Simulation summary

1. manganese rhenium oxide Mn₃ReO₆ in P2₁/c: r2SCAN+rVV10 magnetic moment 0.09 μB per atom
2. half-Heusler NbIrGe: DFT (PBE) volume 18.2 Å³ per atom; vs lab value: NbIrGe (Pnma): volume = 15.52 Å³/atom (diffraction)
3. barium manganese oxide BaMn₃O₄ in P2₁: r2SCAN+U largest atomic moment 4.01 μB, magnetisation 0.46 T, lead of parallel spins over the best other order -89.5 meV per magnetic atom
4. intermetallic La₃Tm₃AuBi₂ in P6̄2m: r2SCAN meta-GGA (remark: 4f moments left out; the magnetic order is undecided) magnetic moment 0.00 μB per atom
5. cesium titanium fluoride CsTiF₄ in Cmcm: r2SCAN meta-GGA volume 18.8 Å³ per atom; vs lab value: CsTiF4 (P4/nmm): volume = 16.91 Å³/atom (diffraction)
6. D024 TiNi₃: DFT (PBEsol) density 8.26 g/cm³, states at Fermi level 0.18 per eV per atom
7. InTeBr in P2₁/c: DFT (PBE) magnetic moment 0.00 μB per atom
8. radium barium cobalt fluoride RaBaCoF₆ in I4mm: mBJ theoretical excess of the least direct gap over the band gap in mBJ 0.00 eV